Computed values

r²SCAN predicts that hexagonal Mn6ScGe6 (space group P6/mmm) has a volume of 14 Å^3/atom. When it is measured, the volume is 14.33 Å³/atom (diffraction).

r²SCAN predicts that hexagonal CrNbGe (space group P-62m) (NSP calculation) has a volume of 15 Å^3/atom.

r²SCAN gives Ti6PtAu (space group Pm-3) a volume of 16 Å^3/atom.

r2SCAN+U gives MnPdO4 (space group Cmmm) a volume of 10 Å^3/atom.

r2SCAN+U gives triclinic Fe7As6O24 (space group P-1) a volume of 12 Å^3/atom. When it is measured, the volume is 12.10 Å³/atom (293 K, diffraction).

PBE0 gives tetragonal MoLa2O6 (space group I-42m) a volume of 16 Å^3/atom. In experiments on it, the volume is 14.85 Å³/atom (diffraction).

r2SCAN+rVV10 gives tetragonal SnMgDy (space group I4/mmm) a volume of 25 Å^3/atom.

r2SCAN+rVV10 predicts that ClF3 (space group Pnma) has a volume of 14 Å^3/atom. In experiments on ClF3 (P21/c), the volume is 16.09 Å³/atom (diffraction).

r²SCAN gives orthorhombic BaSi6ON8 (space group Imm2) a volume of 12 Å^3/atom.

r²SCAN gives orthorhombic Al2CaO4 (space group C222_1) a volume of 13 Å^3/atom. Experiment gives Al2CaO4 (P21/c) a volume of 12.73 Å³/atom (diffraction).

GGA-PBEsol gives orthorhombic Au3LaSr (space group Cmcm) a volume of 26 Å^3/atom.

r²SCAN predicts that CsCl-type IrY has a volume of 20 Å^3/atom. Measurements on it find a volume of 19.65 Å³/atom (diffraction).

r²SCAN predicts that beta-Al3Dy has a volume of 19 Å^3/atom.

r²SCAN gives Sc6S5 (space group C2/m) a volume of 19 Å^3/atom.

r2SCAN+rVV10 gives CaAl2Si2-type Mg2BaAs2 (space group P-3m1) a volume of 27 Å^3/atom.

HSE gives trigonal Ti2MnS6 (space group P-3m1) a volume of 22 Å^3/atom.

r²SCAN gives cubic TiGa3N4 (space group Pm-3m) a volume of 10 Å^3/atom.

r²SCAN predicts that hexagonal NaBr (space group P6_3/mmc) has a volume of 32 Å^3/atom. Experiment gives NaBr (Fm-3m) a volume of 26.65 Å³/atom (305 K, diffraction).

r2SCAN+rVV10 predicts that rhombohedral Al2CS (space group R-3m) has a volume of 15 Å^3/atom.

r²SCAN predicts that VPt3 (space group Pm-3m) has a volume of 15 Å^3/atom. In the lab, it shows a volume of 14.49 Å³/atom (diffraction).

r²SCAN gives trigonal Au3PSe4 (space group P-3m1) a volume of 34 Å^3/atom.

r²SCAN predicts that rhombohedral TaLa6O12 (space group R-3) has a volume of 16 Å^3/atom.

r²SCAN gives hexagonal YSi2 (space group P6/mmm) a volume of 19 Å^3/atom. In experiments on YSi2 (P6/mmm), the volume is 17.71 Å³/atom (diffraction).

r²SCAN gives Cu2MnIn (space group Fm-3m) a volume of 15 Å^3/atom. Experimentally, Cu2MnIn (Fm-3m) has a volume of 14.80 Å³/atom (diffraction).